orthorhombic Al$_{4}$PtNiCo$_{2}$ [#25] by PBEsol → B$_{0}$ 185 GPa
rhombohedral Mo$_{4}$V$_{9}$ [#166] by PET-OMat-S (machine-learned potential) → stiffness matrix element C44 56.96 GPa, isotropic Poisson ratio (VRH) 0.358, longitudinal sound velocity v$_{l}$ (polycrystalline) 6.119 km s⁻¹, S-wave velocity of the polycrystalline material 2.879 km s⁻¹, θ$_{D}$ from the mean sound velocity 397.2 K
hexagonal PtUGe [#189] by r²SCAN (remark: doubtful) → volume per atom 20 Å3/atom [experiment: PtUGe (Imm2): volume 19.49 Å³/atom (diffraction)]
cubic Cu$_{3}$CdO$_{4}$ [#223] by PBEsol → reflectance (589 nm) 23.71 %, refractive index at a wavelength of 589 nm 1.696, extinction coefficient k at 589 nm 1.275, refractive index at a wavelength of 193 nm 1.366, extinction coefficient k at 193 nm 1.295
orthorhombic Ni$_{4}$Ru [#71] by PET-OMat-S (machine-learned potential) → B$_{0}$ 214 GPa
Cu2ZnGeSe4 [Pmn21], on the lattice of Cu2ZnSiSe4 by SOGGA11-X → photon energy at which the absorption coefficient reaches 10 μm⁻¹ 3.523 eV, reflectance (589 nm) 20.10 %, refractive index at a wavelength of 589 nm 2.625, extinction coefficient k at 589 nm 0.000, refractive index at a wavelength of 193 nm 3.044, extinction coefficient k at 193 nm 1.242
HfNiGe [P4/nmm], on the lattice of TaNiGe by MS-PBEl → calculated band-gap energy 0.0 eV
orthorhombic Cr$_{5}$Nb [#65] by PBEsol → density of states within about 0.2 eV of the Fermi energy 0.635 states/eV per atom
rhombohedral Ta$_{3}$Sb$_{2}$ [#166] by MACE-MPA-0 (machine-learned potential) → formation enthalpy 0.0 eV/atom
D019 Ir$_{3}$Mo, -0.5% biaxial strain in the (0001) plane by EV93 → calculated band-gap energy 0.0 eV
tetragonal AlInZrTa [#99] by PBEsol → frequency of the lowest Γ-point optical mode (negative values denote imaginary frequencies) 94.04 cm^-1
2H-strontium nickelate, -1.5% uniaxial strain along [1-100] by r²SCAN+rVV10 (remark: doubtful) → electron effective mass m* 1.31 m₀